Calculated properties

When thallium manganese tin fluoride (Tl₄MnSnF₁₂) (No. 166) (at 4 GPa) is calculated with PBEsol, the unit-cell parameter a is 5.788 Å, the c-axis length is 28.23 Å, the volumetric mass density is 7.416 g/cm3, the avg. NN distance rNN is 2.109 Å, the shortest F–neighbor distance in the first coordination shell is 1.817 Å and the maximum distance from F to its first-shell neighbors is 1.974 Å.

We ran r2SCAN on Ge₁₀Sn₃SiC₂ (No. 8) (+3.6% uniaxial strain along [010]) and found that its unit-cell parameter a is 13.47 Å, its b-axis length is 8.116 Å, its c-axis length is 7.867 Å, its volumetric mass density is 5.370 g/cm3, its avg. NN distance rNN is 2.274 Å and its shortest Si–neighbor distance in the first coordination shell is 2.018 Å.

We ran HSE06 on Ca8Bi3AsO2 (Amm2) and found that its unit-cell parameter a is 6.622 Å, its b-axis length is 6.622 Å, its c-axis length is 16.50 Å, its volumetric mass density is 4.841 g/cm3 and its avg. NN distance rNN is 2.674 Å.

When NbNi8 (I4/mmm) is calculated with PBEsol, the unit-cell parameter a is 7.481 Å, the c-axis length is 3.542 Å, the volumetric mass density is 9.422 g/cm3, the avg. NN distance rNN is 2.454 Å, the shortest Nb–neighbor distance in the first coordination shell is 2.518 Å and the maximum distance from Nb to its first-shell neighbors is 2.526 Å.

We ran PBEsol on chromium silver oxide (Cr₃AgO₈) (No. 12) and found that its unit-cell parameter a is 8.416 Å, its b-axis length is 5.459 Å, its c-axis length is 6.861 Å, its volumetric mass density is 4.135 g/cm3, its avg. NN distance rNN is 1.715 Å and its ∠(a, c) of the conventional cell is 93.33 deg.

When Mg3S2Se (Cc) is calculated with HSE06, the unit-cell parameter a is 7.043 Å, the b-axis length is 12.21 Å, the c-axis length is 7.038 Å, the volumetric mass density is 2.514 g/cm3, the avg. NN distance rNN is 2.469 Å and the ∠(a, c) of the conventional cell is 109.4 deg.

When Pd6BiAs (R-3m) (+0.75% uniaxial strain along [0001]) is calculated with r2SCAN, the unit-cell parameter a is 4.533 Å, the c-axis length is 22.19 Å, the volumetric mass density is 11.64 g/cm3, the avg. NN distance rNN is 2.637 Å, the shortest As–neighbor distance in the first coordination shell is 2.488 Å and the maximum distance from As to its first-shell neighbors is 2.714 Å.

We ran r2SCAN on MgHg3Se3Te (P3m1) (+1.5% biaxial strain in the (11-20) plane) and found that its unit-cell parameter a is 4.443 Å, its c-axis length is 14.58 Å, its volumetric mass density is 6.703 g/cm3, its avg. NN distance rNN is 2.678 Å, its shortest Te–neighbor distance in the first coordination shell is 2.797 Å and its maximum distance from Te to its first-shell neighbors is 2.858 Å.

When TmCuGe (P63mc) (+1.2% uniaxial strain along [11-20]) is calculated with PBEsol, the unit-cell parameter a is 4.195 Å, the c-axis length is 7.164 Å, the volumetric mass density is 9.224 g/cm3, the avg. NN distance rNN is 2.597 Å, the shortest Cu–neighbor distance in the first coordination shell is 2.432 Å and the maximum distance from Cu to its first-shell neighbors is 2.446 Å.

When silver platinum boride (AgPtB) (No. 164) (-3% uniaxial strain along [11-20]) is calculated with r2SCAN, the unit-cell parameter a is 2.989 Å, the c-axis length is 21.20 Å, the volumetric mass density is 13.02 g/cm3, the avg. NN distance rNN is 2.239 Å, the shortest Pt–neighbor distance in the first coordination shell is 2.179 Å and the maximum distance from Pt to its first-shell neighbors is 2.197 Å.

When In₄Ag₄Se₅S₃ (No. 1) is calculated with HSE06, the unit-cell parameter a is 6.929 Å, the b-axis length is 7.280 Å, the c-axis length is 8.541 Å, the volumetric mass density is 5.326 g/cm3, the avg. NN distance rNN is 2.537 Å and the shortest S–neighbor distance in the first coordination shell is 2.475 Å.

When magnesium platinum gallium germanide (Mg₄Pt₂GaGe) (No. 187) is calculated with r2SCAN, the unit-cell parameter a is 4.366 Å, the c-axis length is 8.525 Å, the volumetric mass density is 7.432 g/cm3 and the avg. NN distance rNN is 2.662 Å.

We ran r2SCAN on Al₃Pd₂RhY₂La (No. 38) (-3% uniaxial strain along [001]) and found that its unit-cell parameter a is 4.195 Å, its b-axis length is 12.32 Å, its c-axis length is 7.030 Å, its volumetric mass density is 6.518 g/cm3, its avg. NN distance rNN is 2.752 Å and its shortest La–neighbor distance in the first coordination shell is 2.953 Å.

When C₇H₈N₄Te (No. 4) is calculated with r²SCAN+D3(BJ), the unit-cell parameter a is 4.383 Å, the b-axis length is 5.767 Å, the c-axis length is 17.38 Å, the volumetric mass density is 2.084 g/cm3, the avg. NN distance rNN is 1.208 Å and the ∠(a, c) of the conventional cell is 90.27 deg.

We ran r2SCAN on D022 niobium trialuminide (+1% biaxial strain in the (110) plane) and found that its unit-cell parameter a is 3.849 Å, its c-axis length is 8.663 Å, its volumetric mass density is 4.500 g/cm3, its avg. NN distance rNN is 2.704 Å, its shortest Al–neighbor distance in the first coordination shell is 2.704 Å and its maximum distance from Al to its first-shell neighbors is 2.897 Å. Measurements on unstrained NbAl3 (D0_22, I4/mmm) find a = 3.842, c = 8.604 Å (polycrystal, about 0.6 at.% Ni dissolved, X-ray diffraction). Measurements on unstrained NbAl3 (DO22, I4/mmm) find a density of 4.5 g/cm³ (approximate).

When CdCu₂GeSe₂Te₂ (No. 5) (-0.8% biaxial strain in the (010) plane) is calculated with HSE06, the unit-cell parameter a is 12.83 Å, the b-axis length is 6.055 Å, the c-axis length is 5.940 Å, the volumetric mass density is 5.831 g/cm3, the avg. NN distance rNN is 2.490 Å and the shortest Se–neighbor distance in the first coordination shell is 2.401 Å.

When intermetallic AlNi₂Cu₅ (No. 12) is calculated with r2SCAN, the unit-cell parameter a is 8.109 Å, the b-axis length is 3.542 Å, the c-axis length is 7.070 Å, the volumetric mass density is 8.401 g/cm3, the avg. NN distance rNN is 2.488 Å and the ∠(a, c) of the conventional cell is 115.9 deg.

We ran r2SCAN on intermetallic PtAlIn (No. 129) and found that its unit-cell parameter a is 4.316 Å, its c-axis length is 6.261 Å, its volumetric mass density is 9.594 g/cm3 and its avg. NN distance rNN is 2.629 Å.

We ran r2SCAN on intermetallic Y₃ScPt₄Ag₄ (No. 8) and found that its unit-cell parameter a is 9.047 Å, its b-axis length is 11.12 Å, its c-axis length is 5.244 Å, its volumetric mass density is 10.64 g/cm3, its avg. NN distance rNN is 2.806 Å and its ∠(a, c) of the conventional cell is 115.6 deg.

We ran r²SCAN+rVV10 on tin platinum sulfide (SnPtS₄) (No. 10) and found that its unit-cell parameter a is 5.587 Å, its b-axis length is 3.611 Å, its c-axis length is 6.223 Å, its volumetric mass density is 5.848 g/cm3, its avg. NN distance rNN is 2.424 Å and its ∠(a, c) of the conventional cell is 90.84 deg.

We ran HSE06 on AlGa₃N₃P (No. 160) and found that its unit-cell parameter a is 6.656 Å, its c-axis length is 8.223 Å, its volumetric mass density is 4.880 g/cm3, its avg. NN distance rNN is 1.998 Å, its shortest P–neighbor distance in the first coordination shell is 2.205 Å and its maximum distance from P to its first-shell neighbors is 2.228 Å.

When enargite-type copper selenophosphate (+2% uniaxial strain along [100]) is calculated with r2SCAN, the unit-cell parameter a is 7.828 Å, the b-axis length is 6.611 Å, the c-axis length is 6.357 Å, the volumetric mass density is 5.426 g/cm3, the avg. NN distance rNN is 2.318 Å and the shortest P–neighbor distance in the first coordination shell is 2.261 Å. Experimentally, Cu3PSe4 (Pmn21) has a = 7.685, b = 6.656, c = 6.377 Å (diffraction, on the paper's own axes).

We ran PBEsol on Mn2C (Pnnm) (spins up-up-down-down) and found that its unit-cell parameter a is 4.331 Å, its b-axis length is 4.499 Å, its c-axis length is 2.761 Å, its volumetric mass density is 7.523 g/cm3 and its avg. NN distance rNN is 1.895 Å.

We ran r2SCAN on MnIr8 (I4/mmm) and found that its unit-cell parameter a is 8.134 Å, its c-axis length is 3.831 Å, its volumetric mass density is 20.87 g/cm3 and its avg. NN distance rNN is 2.701 Å.

When intermetallic Ru₉Ni (No. 187) is calculated with r2SCAN, the unit-cell parameter a is 2.700 Å, the c-axis length is 21.08 Å, the volumetric mass density is 12.08 g/cm3, the avg. NN distance rNN is 2.612 Å, the shortest Ni–neighbor distance in the first coordination shell is 2.561 Å and the maximum distance from Ni to its first-shell neighbors is 2.700 Å.

When vacancy-ordered double perovskite potassium chlorostannate (No. 225) is calculated with r2SCAN, the unit-cell parameter a is 9.998 Å, the volumetric mass density is 2.723 g/cm3, the avg. NN distance rNN is 2.684 Å, the shortest Sn–neighbor distance in the first coordination shell is 2.441 Å and the maximum distance from Sn to its first-shell neighbors is 2.441 Å. Experimentally, it has a = 9.96 Å (K2PtCl6 type) and a density of 2.7 g/cm³ (specific gravity).

We ran r²SCAN+D3(BJ) on 1T''-vanadium(IV) telluride and found that its unit-cell parameter a is 14.30 Å, its b-axis length is 3.581 Å, its c-axis length is 9.125 Å, its volumetric mass density is 6.982 g/cm3, its avg. NN distance rNN is 2.617 Å and its ∠(a, c) of the conventional cell is 110.7 deg.

We ran HSE06 on C₄H₇BrINTe₂ (No. 9) (-1% uniaxial strain along [001]) and found that its unit-cell parameter a is 18.55 Å, its b-axis length is 6.516 Å, its c-axis length is 13.21 Å, its volumetric mass density is 3.003 g/cm3, its avg. NN distance rNN is 1.472 Å and its shortest H–neighbor distance in the first coordination shell is 1.085 Å.

When titanium hafnium tantalum silicide (TiHf₂TaSi₄) (No. 47) (+0.75% uniaxial strain along [100]) is calculated with r2SCAN, the unit-cell parameter a is 3.749 Å, the b-axis length is 4.626 Å, the c-axis length is 7.499 Å, the volumetric mass density is 8.913 g/cm3, the avg. NN distance rNN is 2.625 Å and the shortest Hf–neighbor distance in the first coordination shell is 2.692 Å.

When AlAuTeSe (No. 99) (at 4 GPa) is calculated with r2SCAN, the unit-cell parameter a is 3.901 Å, the c-axis length is 11.20 Å, the volumetric mass density is 8.387 g/cm3, the avg. NN distance rNN is 2.632 Å, the shortest Au–neighbor distance in the first coordination shell is 2.758 Å and the maximum distance from Au to its first-shell neighbors is 3.037 Å.

When CClN (No. 107) is calculated with HSE06+D3, the unit-cell parameter a is 5.118 Å, the c-axis length is 5.654 Å, the volumetric mass density is 1.378 g/cm3, the avg. NN distance rNN is 1.306 Å, the shortest Cl–neighbor distance in the first coordination shell is 1.605 Å and the maximum distance from Cl to its first-shell neighbors is 1.605 Å.

When ScZr2Cu3Al3 (Amm2) is calculated with r2SCAN, the unit-cell parameter a is 3.957 Å, the b-axis length is 11.34 Å, the c-axis length is 6.622 Å, the volumetric mass density is 5.578 g/cm3 and the avg. NN distance rNN is 2.599 Å.